Computed values

We ran DFT-PBEsol on trigonal Al3Cu3SeS5 (#157) and found that its hole mass (harmonic mean over directions) is 1.126 m_e.
When monoclinic Ga2Al4N5As (#8) is calculated with DFT (LDA), the theoretical band gap is 0.00 eV.
When monoclinic CdHgZn2Te4 (#6) is calculated with DFT-HSE06, the formation energy is -0.52 eV/atom.
When Y4IrTe3 (Cmmm) is calculated with OFR2, the density of states within about 0.2 eV of the Fermi level is 0.701 states/eV per atom.
Measurements on Au2Pb (Fd-3m) find a volume of 20.75 Å³/atom (diffraction). We ran DFT-r2SCAN on cubic Laves phase Au2Pb and found that its volume is 21.7 Å³/atom.
We ran HSE06+D3 on C6H8B2O4 (P-1) (+2.4% biaxial strain in the (010) plane) and found that its theoretical band gap is 4.40 eV.
In the lab, unstrained BaGe4O9 (P3) shows a volume of 13.17 Å³/atom (diffraction). We ran rigid-ion Morse (force field) on trigonal BaGe4O9 (#150) (+0.8% biaxial strain in the (11-20) plane) and found that its volume is 14.1 Å³/atom.
When hexagonal LuCu5 (#191) is calculated with WC, the theoretical band gap is 0.00 eV.
When monoclinic BaGe3Te4 (#6) (+0.75% biaxial strain in the (100) plane) is calculated with PET-OMat-S (machine-learned potential), the energy relative to the unstrained cell is 0.550 meV/atom and the mean in-plane stress, positive in tension is 0.370 GPa.
We ran HSE06+D3 on monoclinic CF4 (#15) (at 8 GPa) and found that its theoretical band gap is 12.97 eV.
We ran DFT-PBEsol on full-Heusler MnFe2Si (+3% biaxial strain in the (001) plane) and found that its theoretical band gap is 0.00 eV.
We ran DFT-PBEsol on tetragonal CrPt4Au3 (#139) and found that its density is 19.13 g/cm³, its mean distance to the nearest neighbour is 2.748 Å, its lattice constant a is 3.958 Å, its lattice constant c is 15.77 Å and its mean distance from the Au site to its 12 nearest neighbours is 2.810 Å.